{"formula": "MoZnN2", "sg": "P63mc", "case": "(11-20) surface, 5.8 Å thick film", "xc": "r²SCAN+SOC", "ionization potential (IP) [eV]": 3.8}
{"formula": "Hg3STe2", "sg": "Cmc21", "case": "(100) surface, 20.0 Å thick film", "xc": "GGA-PBEsol", "ionization potential (IP) [eV]": 5.0}
{"formula": "Ga4InP5", "sg": "R3m", "case": "(11-20) surface, 7.8 Å thick film", "xc": "HSE", "ionization potential (IP) [eV]": 5.8}
{"formula": "CaHfV2O8", "sg": "I-4m2", "case": "(100) surface, 10.5 Å film", "xc": "HSE", "ionization potential (IP) [eV]": 8.4}
{"formula": "K2RbP", "sg": "Fm-3m", "case": "(110) surface, 16.8 Å thick film", "xc": "MS1", "ionization potential (IP) [eV]": 2.4}
{"formula": "SnHfSSe3", "case": "neutral point defect V_Se (site 2 of 3) in a sheet, supercell size: 24 atoms", "xc": "GGA-PBEsol", "ionization potential (IP) [eV]": 5.8}
{"formula": "Pb5STe4", "sg": "C2/m", "case": "(110) surface, 8.5 Å thick film", "xc": "HSE", "ionization potential (IP) [eV]": 4.9}
{"formula": "cadmium selenide", "sg": "P42/mnm", "case": "(101) surface, 11.2 Å thick film", "xc": "MGGAC", "ionization potential (IP) [eV]": 6.3, "expt.": "CdSe (P63mc): ionisation energy = 6.6 eV (photoemission threshold)"}